Within PET-MAD-S 1.6 (machine-learned potential), rhombohedral yttrium orthoaluminate (YAlO3) (space group R-3c, rhombohedral) (biaxially strained by -2% in the (0001) plane) is found to have a volume of 9.8 Å³ per atom. When unstrained YAlO3 (P63/mmc) is measured, the volume is 12.34 Å³/atom (diffraction).
rhombohedral Ge1 O6 Sc2 Ti1 (space group R3, rhombohedral) was studied in LDA, where its volume equals 11.3 Å³ per atom.
tetragonal Hf1 N4 Si2 (space group I-42d, tetragonal) was studied in SevenNet-0 (machine-learned potential), where its volume equals 10.6 Å³ per atom.
tetragonal ordered Ba0.5Ca0.5TiO3 (space group P4/mmm, tetragonal) (P4/mmm site ordering, fraction of unlike pairs = 67%) was studied in LDA, where its volume equals 11.7 Å³ per atom.
Ru5Pt (space group P-6m2) (+0.75% biaxial strain in the (0001) plane) was studied in PET-OMAD-S (machine-learned potential), where its volume equals 13.7 Å³ per atom.
monoclinic Pt3 Si4 Ti1 (space group Pm, monoclinic) (at p = 3 GPa) was studied in PBE, where its volume equals 15.2 Å³ per atom.
Within r²SCAN, FeB-type HfSi (space group Pnma) is found to have a volume of 16.9 Å³ per atom. Experiment gives it a volume of 16.97 Å³/atom (diffraction).
orthorhombic As1 Br1 V1 (space group Cmmm, orthorhombic) (at p = 4 GPa) was studied in PBEsol, where its volume equals 19.7 Å³ per atom.
Within PBE, trigonal ordered HgS0.5Se0.5 (space group P3m1, trigonal) is found to have a volume of 28.8 Å³ per atom.
Within PBE, trigonal C1 Si1 Sn1 (space group P3m1, trigonal) is found to have a volume of 19.0 Å³ per atom.
Within r2SCAN+rVV10, trigonal Hg1 Pb1 S2 (space group P3m1, trigonal) is found to have a volume of 30.0 Å³ per atom.
Within PET-OMAD-S (machine-learned potential), hexagonal La7 Ni3 (space group P63mc, hexagonal) is found to have a volume of 26.4 Å³ per atom. In experiments on La7 Ni3 (P63mc), the volume is 28.83 Å³/atom (diffraction).
orthorhombic Ge1 N4 Si2 (space group Imma, orthorhombic) was studied in PBEsol, where its volume equals 8.8 Å³ per atom.
Within BLYP, tetragonal magnesia (MgO) (space group P42/mnm, tetragonal) is found to have a volume of 13.3 Å³ per atom. When MgO (Fm-3m) is measured, the volume is 9.35 Å³/atom (300 K, diffraction).
tetragonal strontium aluminum tantalate (Sr2AlTaO6) (space group P4/mmm, tetragonal) was studied in SevenNet-l3i5 (machine-learned potential), where its volume equals 12.4 Å³ per atom.
monoclinic C6 Si5 Sn1 (space group Cm, monoclinic) was studied in PBE, where its volume equals 11.3 Å³ per atom.